At the DFT-r2SCAN level, a sheet of Al2SeS (on the lattice of Ga2SeS) shows an ionization potential of 6.15 eV. According to PBE0@PBE, monoclinic Ga3AlO6 (gallium aluminum oxide) (space group No. 8) (under 2 GPa pressure) has a theoretical E_g^dir of 5.130 eV. Experimentally, Al0.5Ga1.5O3 (alloy, monoclinic beta, C2/m) has a band gap of 5.15 eV (film, XPS energy loss onset). At the DFT-PBE level, orthorhombic Ge2CO6 (space group No. 21) shows a V/N of 13.3 Å3/atom. According to DFT-PBEsol, orthorhombic KInCu2O4 (potassium indium copper oxide) (space group No. 38) has an electronic DOS in a window of about ±0.2 eV centered on the Fermi energy of 0.363 states/eV per atom. At the GW (G₀W₀@PBE) level, tetragonal KMgP (potassium magnesium phosphide) (space group No. 129) ((110) biaxial strain, ε = -1.5%) shows a theoretical bandgap of 2.86 eV. At the DFT-PBEsol level, an atomically thin sheet of Ti3S5Se (lattice fixed to that of Hf3S5Se) (remark: doubtful) shows an ionization potential of 5.95 eV. At the AM05 level, monoclinic HfTiB2 (hafnium titanium boride) (space group No. 11) shows a theoretical bandgap of 0.00 eV. At the DFT-PBE level, orthorhombic Al2InN3 (aluminum indium nitride) (space group No. 36) shows a maximum distance from N to its first-shell neighbors of 1.917 Å. At the DFT-PBE level, Ge (space group Ia-3) shows a V/N of 22.6 Å3/atom. Experimentally, Ge (Fd-3m) has a volume of 22.63 Å³/atom (298 K, diffraction). At the DFT-PBEsol level, palmierite-type strontium orthovanadate (ε_[0001] = -1.2%, uniaxial) shows a theoretical bandgap of 3.62 eV. Experiment gives unstrained Sr3V2O8 (R-3m) a band gap of 3.75 eV (powder, UV-vis diffuse reflectance). According to PBE0@PBE, hexagonal Al5C3N (space group No. 194) (ε_[0001] = +1%, uniaxial) has a theoretical E_g^dir of 3.831 eV. At the optB88-vdW level, Mg4VN4 (space group P-43m) (+2.4% biaxial strain in the (110) plane, other dimensions held) shows a total magnetic moment per atom of 0.11 μ_B/atom. According to DFT-PBE, cubic antiperovskite Ca3NP has a theoretical E_g^dir of 0.820 eV. According to MACE-MPA-0 (machine-learned potential), cubic potassium thioantimonate (space group No. 217) has a stiffness matrix element C11 of 31.96 GPa, a stiffness matrix element C12 of 3.40 GPa and a stiffness matrix element C44 of -1.55 GPa. According to PET-OMat-S (machine-learned potential), tetragonal intermetallic CoRu (space group No. 129) (remark: without LO-TO splitting) has an ω_max(Γ) of 238 cm-1. At the CHGNet 0.3.0 (machine-learned potential) level, NiPd (space group P-3m1) (-1.5% uniaxial strain along [11-20], other dimensions held) shows an E_strain of 2.822 meV/atom and a uniaxial normal stress (compression negative) of -4.554 GPa.